First-principles data

Experiment gives Bi2Se3 (R-3m) a volume of 28.38 Å³/atom (diffraction). According to PBEsol+D3(BJ), Bi2Se3 (bismuth triselenide) in P-3m1 has an atomic volume of 27.6 Å³ per atom.
According to HSE12s, SrMgAl4 in F-43m has an atomic volume of 21.4 Å³ per atom.
At the r²SCAN level, CuZn2AlTe4 in Ama2 shows an atomic volume of 28.0 Å³ per atom.
According to HSE, CaAl2Te4 in I422 has an E_form of -0.91 eV atom⁻¹.
Experimentally, TeO2 (P41212) has a band gap of 3.58 eV (powder, 295 K, diffuse reflectance). At the DD-r2SCANH level, TeO2 (tellurium(IV) oxide) in C2/c shows a computed Eg of 4.71 eV.
According to GGA-PBEsol, VSiC2 in P3m1 (+0.5% uniaxial strain along [11-20]) has a computed Eg of 0.00 eV.
According to GGA-PBEsol, VGe2 (vanadium digermanide) in I4/mmm has a bulk modulus of 149 GPa.
At the r²SCAN level, Pd2Cd in C2/m (cell parameters taken from Pd2In) shows a bulk modulus of 130 GPa.
According to GW (G₀W₀@PBE), Cl in P21/c has a computed Eg of 4.66 eV.
At the SevenNet-l3i5 (machine-learned potential) level, Y2GaAl4Si in Amm2 (remark: doubtful: it relaxed to a cell whose proportions differ from the given one's by over 8%) shows an E_form of -0.50 eV atom⁻¹.
At the r²SCAN level, Pt7Ni3 in C2/m (magnetic moments reversed on every other (010) plane) shows a net magnetic moment μ of 0.00 μB per atom.
At the r²SCAN level, CuGa3As2Se2 in P-4m2 shows an elastic modulus C13 of 53.39 GPa, an elastic modulus C33 of 103.8 GPa, an elastic modulus C44 of 49.23 GPa, a Hill-averaged Poisson ratio of 0.270, a polycrystalline P-wave velocity of 4.756 km s⁻¹ and a speed of sound (shear waves, polycrystal) of 2.671 km s⁻¹.